## Ta₂WO₆(001) slab (P4₂/mnm, tetragonal), 16.9 Å slab
v2-sregTM results
work function: 3.80 eV

## ordered In₀.₅Ga₀.₅Se (Pmma, orthorhombic), Tl_In, 1 of 8 replaced
GW (G₀W₀@r2SCAN) results
computed widest gap near the Fermi level: 1.566 eV
computed gap between filled and empty levels: 1.566 eV

## ordered Zr₀.₇₅Ti₀.₂₅N(100) slab (I4/mmm, tetragonal), 9.0 Å slab
r2SCAN+SOC results
density of states within about 0.2 eV of the Fermi level: 0.430 states/eV per atom

## YHf₂N₃ (Immm, orthorhombic), neutral Hf_Y, simulation box of 30 atoms
BEEF-vdW results
density of states within about 0.4 eV of the Fermi level: 0.278 states/eV per atom

## Ni5Ge (C2/m)
DFT-r2SCAN results
formation energy: -0.12 eV/atom

## In₄NAs₃ (P4̄m2, tetragonal)
PBE0 results
remark: doubtful: the k-mesh, or the interpolation on it, may be too coarse
computed widest gap near the Fermi level: 0.423 eV
computed gap between filled and empty levels: 0.423 eV

## ordered SnSe₁.₅Te₀.₅ (Pm, monoclinic), freestanding sheet, 1L nanosheet
r2SCAN+D3(BJ)-ATM+SOC results
remark: doubtful: it includes the strain energy of another functional's geometry
formation energy: -0.27 eV/atom

## FeRhPdZn (F4̄3m, cubic)
r2SCAN+rVV10 results
formation energy: -0.36 eV/atom

## Nb₃VTe₈ (R3̄m, rhombohedral), freestanding sheet, N = 3 layers
DFT (LDA) results
remark: not the ground state; doubtful
work function: 4.88 eV

## Sr₃Rh₄Zn₂, (001) surface slab, roughly 8 angstroms thick, using the ordered phase's crystallographic axes, outermost rhodium atoms replaced by iridium
DFT-PBEsol results
net magnetic moment: 0.13 μB/atom

## ordered Cd₀.₈Zn₀.₂Te (I4̄, tetragonal), neutral Zn_Cd, 30-atom simulation cell, with respect to the elemental phases
MACE-MPA-0 (machine-learned potential) results
formation energy: 0.05 eV

## CaInGe (P63/mmc), Ti substituting for Ca (next to 6 Ge), 1 in 12
PET-MAD-S 1.6 (machine-learned potential) results
substitution energy: 3.05 eV

## Ge₂As₂Te₅ (P3̄m1, trigonal), Ir_Ge, 1 of 8 replaced
LAK results
remark: doubtful: it includes the strain energy of another functional's geometry
substitution energy: -0.18 eV

## BaTa₄O₆ (P4/mmm, tetragonal), Zr_Ba, 1 of 4 replaced
DFT-r2SCAN results
remark: doubtful: a missing or small moment may come from starting with too little spin, or none
density of states within about 0.4 eV of the Fermi level: 0.253 states/eV per atom

## BaSr₂Fe₂O₆ (I4/mmm, tetragonal)
PET-OMat-S (machine-learned potential) results
remark: not the ground state
elastic constant C44: 51.04 GPa
Poisson's ratio (Hill average): 0.290
longitudinal speed of sound in a polycrystal: 5.676 km/s
transverse speed of sound in a polycrystal: 3.085 km/s
elastic Debye temperature: 414.2 K

## PtSbAs(001) slab (P2₁/c, monoclinic), 9.4 Å slab
r2SCAN+SOC results
density of states within about 0.2 eV of the Fermi level: 0.339 states/eV per atom

## Ti₂Pd₃ (Cmcm, orthorhombic)
DFT-r2SCAN results
lattice constant a: 14.28 Å
lattice constant b: 4.693 Å
lattice constant c: 4.598 Å
density: 8.946 g/cm³
mean distance to the nearest neighbour: 2.625 Å
shortest distance between two atoms: 2.606 Å
experiment: a = 14.33, b = 4.64, c = 4.61 Å (diffraction, on the paper's own axes)

## WMo4S4Se6 (Cm), sheet, 2 layers
r2SCAN+D3(BJ) results
mean distance to the nearest neighbour: 2.449 Å
height between the outermost atoms: 9.915 Å
mean spacing of the layers: 6.441 Å

## HfZrVTe6 (R3)
r2SCAN+D3(BJ) results
density of states within about 0.4 eV of the Fermi level: 0.458 states/eV per atom
spin polarisation near the Fermi level: 54.34 %
largest spin moment on one atom: 2.037 μB

## ordered Hf₀.₂Ti₀.₈Te₂ (P3̄m1, trigonal), Se_Te (site 5 of 5), 1 of 30 replaced
r2SCAN+D3(BJ) results
substitution energy: -0.62 eV

## MgPd7Sb2As2 (C2/m), neutral Pd vacancy (12-fold site), 48-atom cell
DFT-HSE06 results
density of states within about 0.4 eV of the Fermi level: 0.373 states/eV per atom

## Co₂AlSi₂ (P3̄m1, trigonal), Ti_Al, 1 of 6 replaced
DFT-r2SCAN results
density of states within about 0.4 eV of the Fermi level: 0.313 states/eV per atom

## MgZnCd3STe4 (Cc)
PET-MAD-S 1.6 (machine-learned potential) results
transverse speed of sound in a polycrystal: 1.734 km/s
elastic Debye temperature: 184.1 K

## NaMg2AlSeS3 (Cm)
PET-MAD-S 1.6 (machine-learned potential) results
shear modulus (Hill average): 17.04 GPa
Young's modulus (Hill average): 45.76 GPa
Poisson's ratio (Hill average): 0.343
longitudinal speed of sound in a polycrystal: 5.439 km/s
transverse speed of sound in a polycrystal: 2.662 km/s
elastic Debye temperature: 310.2 K

## KCN (Pmmn), (001) surface, 10.5 Å film
DFT-HSE06 results
ionization energy: 7.39 eV

## Sr₆AsP₂At₃ (C2/m, monoclinic)
PET-MAD-S 1.6 (machine-learned potential) results
volume: 37.2 Å³/atom

## CuPt-ordered GaP₀.₅As₀.₅ (R3m, rhombohedral), neutral Ga_P, 28-atom simulation cell, with respect to the elemental phases
DFT-PBEsol results
formation energy: 2.33 eV

## LaMnIn₅ (P4/mmm, tetragonal)
DFT (LDA) results
density of states within about 0.4 eV of the Fermi level: 0.589 states/eV per atom
spin polarisation near the Fermi level: -22.51 %
largest spin moment on one atom: 3.586 μB

## Nb₂Sn₃(110) slab (Cmce, orthorhombic), 11.2 Å slab
DFT-PBEsol results
surface energy: 1.21 J/m2

## BaFe₂H₆, (101̄1) surface slab, roughly 9 angstroms thick, using the ordered phase's crystallographic axes, outermost hydrogen atoms replaced by chlorine
DFT-PBEsol results
remark: doubtful: the cells may differ in a second way, such as a distortion that only some of them made, so their differences needn't come from the stated change
density of states within about 0.2 eV of the Fermi level: 0.433 states/eV per atom
spin polarisation near the Fermi level: -64.89 %
largest spin moment on one atom: 2.278 μB

## KHfO3 (C2/m), neutral O vacancy (3-fold site), 40-atom cell, from the pure elements
DFT-PBEsol results
formation energy: 6.55 eV

## NbRhAu(100) slab (I4mm, tetragonal), 8.4 Å slab
DFT-r2SCAN results
mean distance to the nearest neighbour: 2.590 Å
distance between the film's outermost nuclei: 7.076 Å
shortest distance between two atoms: 2.436 Å